First-principles data

Si8CGe7 [#38], uniaxially strained by +1% along [100] by r2SCAN => density of states within about 0.4 eV of the Fermi level 0.051 states/eV per atom, energy relative to the unstrained cell 0.946 meV/atom, uniaxial stress, positive in tension 1.571 GPa
In2TeSe [#8], ε = -2.4% along [100], all other strain components zero by HSE06@PBE => calculated band gap 0.9 eV
Cs2Sn2Cl3Br3 [#99] by PBEsol => hole mass (harmonic mean over directions) 0.148 m_e
Mn2ZrTiO6 [#146], (0001) in-plane biaxial strain of +3.6%, no out-of-plane cell relaxation by HSE06 (remark: not the ground state) => calculated band gap 2.7 eV
CuSnAl [#69] by r2SCAN+rVV10 (remark: doubtful: it includes the strain energy of another functional's geometry) => formation energy 0.1 eV per atom
Sc2InN3 [#71], ε_biax = -1.2% in the (001) plane by PET-OMAD-S (machine-learned potential) => volume 11 Å³ per atom
WTaSe2Te2 [#156] by PBE+D3(BJ) => formation energy -0.4 eV per atom
CrWN2 [#194] by r2SCAN (remark: doubtful) => density of states within about 0.4 eV of the Fermi level 0.585 states/eV per atom
ZnGeN2 [P3m1] by MACE-MPA-0 (machine-learned potential) (remark: without LO-TO splitting) => highest zone-center phonon 716 cm⁻¹; vs measured: ZnGeN2 (Pna21): highest zone-centre phonon = 785.9 cm⁻¹ (single crystal, polarized micro-Raman)
Cu3Au-type PdAu3, uniaxially strained by -3% along [001] by PBEsol => calculated band gap 0.0 eV
GaBPSb [#156], ε_biax = -1.6% in the (10-10) plane by PBEsol => calculated band gap 0.3 eV
TaNbCN [#123], ε_biax = +2.4% in the (100) plane by PET-MAD-S 1.6 (machine-learned potential) => energy relative to the unstrained cell 15.92 meV/atom, mean in-plane stress, positive in tension 9.393 GPa
FeCoB2 [#31] by PBEsol => density of states within about 0.2 eV of the Fermi level 0.612 states/eV per atom, spin polarisation near the Fermi level -66.64 %, largest spin moment on one atom 1.233 μB
PbSnBi2 [#187] by LDA => density 8.200 g/cm³, mean distance to the nearest neighbour 3.049 Å, lattice constant a 5.281 Å, lattice constant c 6.237 Å, mean distance from the Bi site to its 5 nearest neighbours 3.077 Å
LaRh3Co3Sn4 [#187] by PBE => largest spin moment on one atom 0.520 μB
tetragonal LaOCl by r2SCAN => volume 20 Å³ per atom; vs measured: volume = 19.46 Å³/atom (diffraction)
MgCl2 [#51] by PBE+D3(BJ) => static dielectric constant 13
Cd2GeSiN4 [Pc], on the lattice of Cd2SnSiN4 by HSE06@PBE => calculated smallest direct gap 2.094 eV
eta-Cu2In [#194] by r2SCAN => density of states within about 0.2 eV of the Fermi level 0.172 states/eV per atom
GeSn2N4 [P21/m] by r2SCAN+D3(BJ) (remark: doubtful) => hole mass (harmonic mean over directions) 4.875 m_e
wurtzite CuI [P63mc] by PBEsol (remark: without LO-TO splitting) => highest zone-center phonon 153 cm⁻¹; vs measured: CuI (zinc blende (gamma), F-43m): highest zone-centre phonon = 133.3 cm⁻¹ (single crystal, 10 K, first-order Raman scattering)
Ti4Co7Si6 [Im-3m] by LAK (remark: doubtful: it includes the strain energy of another functional's geometry) => formation energy -0.5 eV per atom
SnGeSi2O8 [#65], ε_biax = +1.6% in the (001) plane by RPBE+D3 => electron effective mass 0.28 electron masses
Ga2AlBAs4 [#8] by PBEsol => electron effective mass 0.31 electron masses